Measurements on TiO2 (anatase, I41/amd) find a band gap of 3.2 eV.
Q: What does HSE06 give for titanium(IV) oxide (P6_222)?
A: The calculated VBM–CBM gap is 4.98 eV.

Q: What does revPBE give for Bi10Hf3Mg2Ba3 (Amm2)?
A: The calculated VBM–CBM gap is 0.00 eV.

As measured, Te (P3121) has a band gap of 0.33 eV.
Q: What does PBE give for trigonal tellurium?
A: The calculated VBM–CBM gap is 0.17 eV.

Task: estimate the PW91 result for LiNa2CuSe2 (P-6m2) (+0.5% biaxial strain in the (0001) plane).
Answer: calculated VBM–CBM gap 0.44 eV

In experiments on unstrained MgF2 (P42/mnm), the band gap is 12.4 eV (reflectance).
Q: What does HSE06@PBE give for rutile-type magnesium difluoride ((001) biaxial strain, ε_∥ = +2%, ε_⊥ = 0)?
A: The calculated VBM–CBM gap is 8.88 eV.

Task: estimate the HSE06@PBE result for SrPbLi2H6 (P4/mmm).
Answer: calculated VBM–CBM gap 1.03 eV

When unstrained LaAlO3 (perovskite) is measured, the band gap is 5.6 eV (d-state bandgap).
Q: What does SCAN give for cubic perovskite lanthanum aluminium oxide (under uniaxial strain of +1.6% in the [111] direction)?
A: The calculated VBM–CBM gap is 3.95 eV.

Q: What does HSE06+D3(BJ) give for α-anhydrous beryllium sulfate (under uniaxial strain of -2% in the [110] direction)?
A: The calculated VBM–CBM gap is 9.07 eV.

Task: estimate the PBEsol result for Mo2VTiN4 (P-6m2).
Answer: calculated VBM–CBM gap 0.00 eV

Task: estimate the GFN1-xTB (tight binding) result for Si2CGe (Pmm2) ([100], [001] shear strain component = +6.75%).
Answer: calculated VBM–CBM gap 0.00 eV

Q: What does HSE06 give for NiNa2F6 (Fm-3m)?
A: The calculated VBM–CBM gap is 3.96 eV.

Task: estimate the PBEsol result for GaB3N2As2 (Amm2).
Answer: calculated VBM–CBM gap 0.00 eV